Computed values

compound	space group	theory	remark	result	expt.
gallium hafnium nitride (GaHf3N5)	#12	r²SCAN	-	calculated electronic band gap 1.22 eV	-
LiCdBi	P63mc	r2SCAN+D4	-	shear modulus G 12 GPa; elastic modulus (E) 33 GPa	-
Bi2MnTe4	R-3m	r2SCAN+rVV10	-	calculated electronic band gap 0.91 eV	band gap = 0.17 eV (single crystal, 30 K, infrared interband onset)
MgAlBO4	#62	HSE	-	calculated smallest direct gap 8.41 eV	-
potassium copper nickel sulfide (KCu2Ni2S3)	#99	r²SCAN	-	shear modulus G 22 GPa; elastic modulus (E) 58 GPa	-
beta-MoB2	#166	r²SCAN	-	atomic volume 9.1 A^3/atom	MoB2 (P6/mmm): volume = 8.36 Å³/atom (diffraction)
anti-Ruddlesden-Popper Ba4Sb2O	I4/mmm	r²SCAN	-	atomic volume 36.5 A^3/atom	volume = 33.55 Å³/atom (diffraction)
Ca4BiSbTe	#24	optB86b-vdW	-	formation energy per atom -1.24 eV atom⁻¹	-
magnesium platinum arsenide (Mg2PtAs)	#194	r²SCAN	-	total magnetic moment per atom 0.00 μB per atom	-
KLi2Ca4Fe8As8P4	C2/m	r²SCAN	-	total magnetic moment per atom 0.00 μB per atom	-
titanium iron boride (TiFe2B4)	#71	r²SCAN	the magnetic order is undecided	total magnetic moment per atom 0.63 μB per atom	-
Mo2Fe2SiAs	Pmc21	r²SCAN	-	K_0 179 GPa	-